Mn2CoPdNi12 in I4/mmm / DFT (PBE) / DOS near E_F (about ±0.4 eV): 1.219 states/eV per atom / spin polarization ratio near the Fermi energy: -39.04 % / maximum local spin moment: 3.260 μB
CoAu3Cu2Sn6 in P-3m1 / DFT (PBE) / DOS near E_F (about ±0.4 eV): 0.442 states/eV per atom
V3CrO8 in Cmmm, +1.5% biaxial strain in the (001) plane / revPBE / DOS near E_F (about ±0.4 eV): 0.408 states/eV per atom / spin polarization ratio near the Fermi energy: 80.45 % / maximum local spin moment: 2.429 μB
aluminum telluride (Al3Te4) in Fd-3m, constrained to the Ga3Te4 lattice / r²SCAN+D4 / DOS near E_F (about ±0.4 eV): 0.270 states/eV per atom
GeInSb3Te7 in P3m1 / DFT-LDA / DOS near E_F (about ±0.4 eV): 0.215 states/eV per atom
ordered Tm2Cd0.5Hg0.5S4 in F-43m / DFT-LDA (remark: doubtful) / DOS near E_F (about ±0.4 eV): 2.089 states/eV per atom / spin polarization ratio near the Fermi energy: -90.61 %
brunogeierite (Fe2GeO4) / optB88-vdW / DOS near E_F (about ±0.4 eV): 0.473 states/eV per atom / spin polarization ratio near the Fermi energy: -98.74 % / maximum local spin moment: 3.552 μB; vs lab value: ordered moment = 3 μB (for Fe, give or take 0.1, in a non-coplanar order with six propagation vectors, by neutron diffraction, on a single crystal)
SnGeSe4 in P-3m1 / r²SCAN+rVV10 / DOS near E_F (about ±0.4 eV): 0.197 states/eV per atom
hafnium zirconium niobium oxide (HfZr2NbO8) in P-4m2, uniaxially strained by +3% along [100] / DFT (PBEsol) (remark: doubtful) / DOS near E_F (about ±0.4 eV): 0.253 states/eV per atom
Zr-V-W-Re compound Zr4V4W3Re in C2/m, uniaxially strained by +2% along [100] / MS2 (remark: doubtful) / DOS near E_F (about ±0.4 eV): 0.943 states/eV per atom
Au-Cu-Sn compound Au2CuSn3 in P-3m1, uniaxially strained by +2% along [1-100] / DFT (PBEsol) / DOS near E_F (about ±0.4 eV): 0.348 states/eV per atom / E_strained − E_unstrained: 1.720 meV per atom / stress along the uniaxial loading direction (positive for tension): 1.354 GPa
Co-Al compound CoAl2 in P-3m1, ferromagnetic / DFT (PBE) / DOS near E_F (about ±0.4 eV): 0.640 states/eV per atom / spin polarization ratio near the Fermi energy: -16.98 % / maximum local spin moment: 0.602 μB
aluminum tantalum carbide (AlTaC2) in P3m1 / SCAN / DOS near E_F (about ±0.4 eV): 0.085 states/eV per atom
W2GeSi3 in Pm, +3% uniaxial strain along [001], other dimensions held / RPBE / DOS near E_F (about ±0.4 eV): 0.167 states/eV per atom
tantalum nickel silicide (TaNiSi2) in Pmm2 / SCAN / DOS near E_F (about ±0.4 eV): 0.385 states/eV per atom
ordered MoReS3.5Se0.5 in P3m1, +1.5% equibiaxial strain in (0001) / PBE+D3(BJ) / DOS near E_F (about ±0.4 eV): 0.445 states/eV per atom / E_strained − E_unstrained: 3.959 meV per atom / mean in-plane stress (negative in compression): 2.584 GPa
mercury selenide (HgSe2) in Pa-3 / rSCAN / DOS near E_F (about ±0.4 eV): 0.168 states/eV per atom
Ti-Zn compound TiZn2 in P63/mmc, constrained to the TiMn2 lattice / r2SCAN meta-GGA / DOS near E_F (about ±0.4 eV): 0.407 states/eV per atom / spin polarization ratio near the Fermi energy: -7.02 % / maximum local spin moment: 1.060 μB
Y-Fe compound YFe3 in R-3m, -0.8% equibiaxial strain in (0001) / DFT (PBE) / DOS near E_F (about ±0.4 eV): 1.017 states/eV per atom / spin polarization ratio near the Fermi energy: -16.69 % / maximum local spin moment: 2.205 μB / E_strained − E_unstrained: 1.236 meV per atom / mean in-plane stress (negative in compression): -1.529 GPa; vs lab value: unstrained YFe3 (R-3m): ordered moment = 1.77 μB (polycrystal, for Fe, 2 K, mean over Fe sites)
TiTaNb2Co8 in R3m / r²SCAN+rVV10 / DOS near E_F (about ±0.4 eV): 1.351 states/eV per atom
Mo3Si3C5 in Cm, constrained to the Nb3Si3C5 lattice / DFT (PBE) / DOS near E_F (about ±0.4 eV): 0.360 states/eV per atom
Sn4Si4C5Ge3 in Pm, -2.25% (100) biaxial strain, out-of-plane dimension fixed / DFT-LDA / DOS near E_F (about ±0.4 eV): 0.141 states/eV per atom
PbGe2 in P-6m2 / RPBE / DOS near E_F (about ±0.4 eV): 0.197 states/eV per atom
lithium manganese tantalum oxide (Li2MnTa3O8) in R3m, +3% [0001] uniaxial strain, lateral dimensions fixed / DFT (PBEsol) / DOS near E_F (about ±0.4 eV): 0.293 states/eV per atom / spin polarization ratio near the Fermi energy: 5.56 % / maximum local spin moment: 4.171 μB / E_strained − E_unstrained: 4.311 meV per atom / stress along the uniaxial loading direction (positive for tension): 4.476 GPa
hafnium zirconium titanium nitride (Hf2Zr3TiN6) in P3m1, -2.4% equibiaxial strain in (0001) / DFT (PBEsol) / DOS near E_F (about ±0.4 eV): 0.324 states/eV per atom / E_strained − E_unstrained: 20.15 meV per atom / mean in-plane stress (negative in compression): -12.44 GPa
AlB5P6 in Amm2 / GFN1-xTB (tight binding) / DOS near E_F (about ±0.4 eV): 0.097 states/eV per atom
Pt7NiGe2Si6 in Pm, +1.6% uniaxial strain along [100], other dimensions held / DFT-LDA / DOS near E_F (about ±0.4 eV): 0.270 states/eV per atom / stress along the uniaxial loading direction (positive for tension): 4.688 GPa
ordered NbW0.5Mo0.5Te4 in Pmm2 / DFT (PBEsol) (remark: doubtful) / DOS near E_F (about ±0.4 eV): 0.512 states/eV per atom
indium copper oxide (In3Cu5O4) in Cm, P = 4.5 GPa / DFT (PBEsol) (remark: doubtful) / DOS near E_F (about ±0.4 eV): 0.184 states/eV per atom
Fe4O3F5 in Amm2, -2.25% [010] uniaxial strain, lateral dimensions fixed / DFT (PBE) (remark: doubtful) / DOS near E_F (about ±0.4 eV): 0.356 states/eV per atom / spin polarization ratio near the Fermi energy: -6.35 %
WTi3Se5Te3 in P3m1 / optB88-vdW / DOS near E_F (about ±0.4 eV): 0.570 states/eV per atom
niobium silicide (Nb3Si) in I-4, -0.75% equibiaxial strain in (001) / AM05 / DOS near E_F (about ±0.4 eV): 0.811 states/eV per atom